First-principles data

Calculations on ordered Mg₀.₂₅Cd₀.₇₅Te (Pmm2) (+1.2% [001]/[010] shear strain) with HSE06 (remark: without LO-TO splitting) yield a top optical phonon of 251 cm⁻¹.
With HSE06, we obtain for Al₃BNP₃ (Cm) (2 GPa) (remark: without LO-TO splitting) a top optical phonon of 737 cm⁻¹.
Calculations on RhAsS (P2₁3) with PET-OMAD-S (machine-learned potential) (remark: without LO-TO splitting) yield a top optical phonon of 371 cm⁻¹.
With PBEsol, we obtain for MoRh₂Zn (P4/mmm) (remark: without LO-TO splitting) a top optical phonon of 249 cm⁻¹.
Calculations on Mo₂TiSi₃ (Amm2) (+0.75% uniaxial deformation along [010]) with HSE06 (remark: without LO-TO splitting) yield a top optical phonon of 409 cm⁻¹.
When unstrained BN (rhombohedral, ABC stacking, R3m) is measured, the highest zone-centre phonon is 1366 cm⁻¹ (powder, Raman spectroscopy). Calculations on rhombohedral BN (+1% biaxial strain parallel to (0001)) with r2SCAN+rVV10 (remark: without LO-TO splitting) yield a top optical phonon of 1309 cm⁻¹.
Calculations on SrCa₃Ag₆Al₂ (R3m) with PET-MAD-S 1.6 (machine-learned potential) (remark: without LO-TO splitting) yield a top optical phonon of 219 cm⁻¹.
With r²SCAN, we obtain for Pd₂In₃ (P3̄m1) (-1% uniaxial deformation along [112̄0]) (remark: doubtful: the k-mesh, or the interpolation on it, may be too coarse; without LO-TO splitting) a top optical phonon of 175 cm⁻¹.